Computed values

compound & space group & functional & bulk modulus in HSE06 [GPa] & shear modulus in HSE06 [GPa] & Young's modulus in HSE06 [GPa] & measured \\
\hline
VGaO$_3$ & R3c, rhombohedral & HSE06 & 229 & 72 & 195 & - \\
CuO (cupric oxide) & P4$_2$/m, tetragonal & HSE06 & 176 & 48 & 132 & CuO (C2/c): shear modulus = 47 GPa (polycrystal, measured elastic data extrapolated to full density), Young's modulus = 125 GPa (polycrystal, measured elastic data extrapolated to full density) \\
Ti$_4$B$_2$N & C2/m, monoclinic & HSE06 & 214 & 178 & 418 & - \\
SrCuSF & P4/nmm & HSE06 & 69 & 36 & 92 & - \\